DFT-r2SCAN predicts that tetragonal CaRb2Cl2I2 (I4/mmm) (+2% (001) biaxial strain) has a low-frequency dielectric constant of 7.8. DFT-r2SCAN gives rock-salt calcium oxide (Fm-3m) (at a pressure of 8 GPa) a low-frequency dielectric constant of 12.1. Experimentally, CaO (Fm-3m) at ambient pressure has a static permittivity of 11.8 (283 K, dielectric measurement at 2 MHz). DFT-r2SCAN predicts that CaPdH4 (Immm) has a low-frequency dielectric constant of 14.4. DFT-PBEsol predicts that SrCa5O6 (C2/m) (-0.5% biaxial strain in the (001) plane) has a low-frequency dielectric constant of 17.0. DFT-r2SCAN predicts that BeZnTe2 (Pmn21) (-1.2% uniaxial strain along [001]) has a low-frequency dielectric constant of 9.4. DFT-PBEsol predicts that mazorite (Ba3P2O8) has a low-frequency dielectric constant of 16.1. DFT-r2SCAN gives orthorhombic SnCdBaO4 (Pmc2_1) a low-frequency dielectric constant of 12.6. DFT-PBEsol predicts that baddeleyite titanium dioxide (+3% shear deformation between [100] and [010]) has a low-frequency dielectric constant of 27.5. In the lab, unstrained TiO2 (tetragonal) shows a static permittivity of 100 (at 1 MHz). DFT-PBEsol predicts that BaCa4O5 (C2/m) has a low-frequency dielectric constant of 26.4. DFT-PBEsol predicts that orthorhombic ordered Ba0.75Ca0.25Te (Cmmm) (-1% (001) biaxial strain) has a low-frequency dielectric constant of 13.6. r²SCAN+D3(BJ) predicts that LiTaIrAl (F-43m) has a low-frequency dielectric constant of 30.4. DFT-PBEsol gives monoclinic ordered Sn0.5Si2.5N4 (Pm) a low-frequency dielectric constant of 9.7. DFT-PBEsol gives TlAlMo2O8 (P-3m1) a low-frequency dielectric constant of 10.2. DFT-PBEsol predicts that cubic PdSrF6 (Fm-3m) (+1% (001) biaxial strain) has a low-frequency dielectric constant of 4.7. DFT-PBEsol predicts that monoclinic Au3ScY2O6 (C2/m) has a low-frequency dielectric constant of 13.5. r²SCAN+D3(BJ) gives tetragonal AuKSe2 (P4/mbm) (remark: doubtful) a low-frequency dielectric constant of 9.9.